First-principles data

With r2SCAN, we obtain for zinc-blende strontium monoxide (remark: doubtful: two programs disagree under PBEsol) an average volume per atom of 21.9 Å³/atom. Measurements on SrO (Fm-3m) find a volume of 17.19 Å³/atom (298 K, diffraction).
Calculations on MgFePt2 (P4/mmm) (+1% biaxial strain parallel to (001)) with PBEsol yield an average volume per atom of 14.5 Å³/atom.
With PBEsol, we obtain for CsSrP (R-3m) an average volume per atom of 38.4 Å³/atom.
With PBEsol, we obtain for LaMoN2 (P4/mmm) an average volume per atom of 13.9 Å³/atom.
Calculations on Sc2Si (P63/mmc) with r2SCAN-L yield an average volume per atom of 18.9 Å³/atom.
With rMS-RPBEl, we obtain for Nb3WMo4 (P4/mmm) an average volume per atom of 16.4 Å³/atom.
Calculations on Cs2ThPbS4 (P2/m) with PBEsol yield an average volume per atom of 31.0 Å³/atom.
Calculations on ordered In0.5Ga0.5Se (P21/m) with HISS yield an average volume per atom of 31.6 Å³/atom.
With PET-MAD-S 1.6 (machine-learned potential), we obtain for La3AlC (Pm-3m) an average volume per atom of 27.7 Å³/atom.
Calculations on HfCu4Al3 (P4/mmm) with PET-OMat-S (machine-learned potential) yield an average volume per atom of 14.2 Å³/atom.
Calculations on Be2ScWS3O3 (P1) with r2SCAN yield an average volume per atom of 13.3 Å³/atom.
Calculations on TiW3 (P4/mmm) with PET-MAD-S 1.6 (machine-learned potential) yield an average volume per atom of 16.0 Å³/atom.
Calculations on B3 beryllium selenide (+1% biaxial strain parallel to (001)) with PBEsol yield an average volume per atom of 17.1 Å³/atom.
Calculations on KTlBa2Br6 (R3) with r2SCAN yield an average volume per atom of 42.9 Å³/atom.
Calculations on MgRuAl (Pmmm) with LDA yield an average volume per atom of 17.6 Å³/atom.
With PBEsol, we obtain for MgMoN2 (P63/mmc) (+0.8% biaxial strain in the (11-20) plane) an average volume per atom of 9.7 Å³/atom. Experiment gives unstrained MgMoN2 (P63/mmc) a volume of 9.68 Å³/atom (298 K, diffraction).
With SevenNet-l3i5 (machine-learned potential), we obtain for Ni5AlAs (P4/mmm) an average volume per atom of 12.3 Å³/atom.
Calculations on Ca4Sn2SeS7 (Pm) with HSE06 yield an average volume per atom of 23.2 Å³/atom.
With PBEsol, we obtain for LaRhNiZn (R3m) an average volume per atom of 18.5 Å³/atom.
With vdW-DF-C09, we obtain for cesium hexafluorotitanate(IV) (P-3m1) an average volume per atom of 17.5 Å³/atom. Measurements on it find a volume of 18.59 Å³/atom (295 K, diffraction).
Calculations on ordered Mg0.4Zn0.6S0.6Se0.4 (R3m) with PET-OMat-S (machine-learned potential) yield an average volume per atom of 22.8 Å³/atom.
With r2SCAN+D3(BJ)-ATM, we obtain for BeHg3S4 (I-42m) (+1% biaxial strain parallel to (001)) an average volume per atom of 22.3 Å³/atom.
Calculations on MoPd (Pmma) with r2SCAN yield an average volume per atom of 15.0 Å³/atom.
Calculations on TiIrRhCu (Pmmm) with r2SCAN yield an average volume per atom of 13.6 Å³/atom.